Task: estimate the DFT (PBEsol) result for MnNiAg2 (P4/mmm).
Answer: DOS within ~0.2 eV of E<sub>F</sub> 0.552 states/eV per atom, mean Fermi speed 3.912 10⁵ m/s, spin polarisation near the Fermi level -35.94 % and maximum spin magnetic moment on a single atom 3.744 Bohr magnetons

Task: estimate the r²SCAN+rVV10 result for NaMg2As2 (R-3m).
Answer: computed energy band gap 0.00 eV

Q: What does DFT (PBE) give for GdNi<sub>2</sub>Ge<sub>2</sub> (I4/mmm) (remark: without LO-TO splitting)?
A: The highest-frequency Γ mode without LO–TO splitting is 248 cm-1.

In the lab, CsGeI3 (R3m) shows a band gap of 1.6 eV.
Q: What does HSE06 hybrid DFT give for cubic CsGeI<sub>3</sub>?
A: The computed min. direct gap is 0.566 eV.

Task: estimate the r²SCAN+D3(BJ) result for CdPSe3 (R-3) (+1% biaxial strain in the (0001) plane).
Answer: (0001) out-of-plane strain -0.612 %

Q: What does r2SCAN meta-GGA give for Sn3Si2GeS12 (P2) (at 2.5 GPa) (remark: doubtful)?
A: The m<sub>h</sub>* (harmonic average over directions) is 1.198 m₀.

Task: estimate the DFT (PBEsol) result for Mg<sub>6</sub>CdZnO<sub>8</sub> (P4/mmm) (uniaxial [001] strain of -2%) (remark: doubtful).
Answer: m<sub>h</sub>* (harmonic average over directions) 0.649 m₀

Measurements on MnP4 (P-1) find a volume of 14.61 Å³/atom (diffraction).
Task: estimate the PET-OMat-S (machine-learned potential) result for 2-MnP<sub>4</sub> (P-1).
Answer: volume per atom 14.5 Å^3/atom

Q: What does DFT (PBE) give for TiAlNb<sub>5</sub>Ru<sub>7</sub> (Amm2) (uniaxial [010] strain of +2%)?
A: The d<sub>max</sub> from Nb to its first coordination shell is 3.349 Å and the mean transverse normal strain is -0.675 %.

In experiments on unstrained SiO2 (P3121), the band gap is 8.6 eV (XPS valence edge plus core-level electron energy loss onset).
Q: What does DFT (PBEsol) give for alpha-quartz SiO<sub>2</sub> (P3<sub>1</sub>21) (+2.4% (0001) biaxial strain, out-of-plane dimension fixed)?
A: The computed energy band gap is 5.58 eV.

Task: estimate the DFT (PBE) result for CsGe (Cmcm) (remark: doubtful).
Answer: mean Fermi speed 2.615 10⁵ m/s

Q: What does r2SCAN meta-GGA give for a sheet of NiCrS2Br2 (remark: doubtful)?
A: The spin polarisation near the Fermi level is 62.88 %.

Task: estimate the rSCAN result for a freestanding sheet of CrMoO<sub>6</sub> (in-plane strain: -1%, biaxial) (remark: doubtful).
Answer: ionization energy 9.01 eV

Task: estimate the rSCAN result for NbV (Pm-3m).
Answer: DOS within ~0.2 eV of E<sub>F</sub> 1.255 states/eV per atom, mean Fermi speed 4.611 10⁵ m/s and spin polarisation near the Fermi level -43.49 %

Q: What does MACE-MPA-0 (machine-learned potential) give for Pb<sub>2</sub>HfTiO<sub>6</sub> (Fm-3m) (remark: without LO-TO splitting)?
A: The highest-frequency Γ mode without LO–TO splitting is 787 cm-1.

Task: estimate the DFT (PBEsol) result for ZnInGaTe<sub>4</sub> (C2) (remark: doubtful: it relaxed to a cell whose proportions differ from the given one's by over 8%).
Answer: volume per atom 31.1 Å^3/atom

Q: What does r2SCAN meta-GGA give for PtNiSi<sub>2</sub> (P4mm) (uniaxial [100] strain of +1%)?
A: The volume per atom is 13.1 Å^3/atom.

Task: estimate the DFT (PBE) result for LaLuAl2O6 (I-42m) (on the lattice of LaBiAl2O6).
Answer: computed min. direct gap 3.749 eV

Q: What does PET-OMAD-S (machine-learned potential) give for LiBeP (P4/nmm) (ε<sub>biax</sub> = +1.5% in the (001) plane)?
A: The E<sub>strained</sub> − E<sub>unstrained</sub> is 2.927 meV atom⁻¹ and the average in-plane stress (tensile positive) is 2.448 GPa.

Task: estimate the DFT (PBEsol) result for TiGeSiN<sub>4</sub> (Pm) (remark: doubtful).
Answer: m<sub>h</sub>* (harmonic average over directions) 1.135 m₀

Q: What does DFT (PBEsol) give for In<sub>2</sub>SiF<sub>6</sub> (Fm-3m) (remark: doubtful)?
A: The m<sub>h</sub>* (harmonic average over directions) is 1.842 m₀.

Q: What does DFT (PBEsol) give for Ag<sub>7</sub>Cd (Cmmm) (ε<sub>biax</sub> = -2% in the (010) plane)?
A: The volume per atom is 16.7 Å^3/atom.

Task: estimate the DFT (PBE) result for GeScSbTe<sub>4</sub> (I-4m2) (uniaxial [001] strain of +0.75%).
Answer: volume per atom 31.4 Å^3/atom

Task: estimate the DFT (PBEsol) result for Cu3As (Pm-3m).
Answer: DOS within ~0.2 eV of E<sub>F</sub> 0.288 states/eV per atom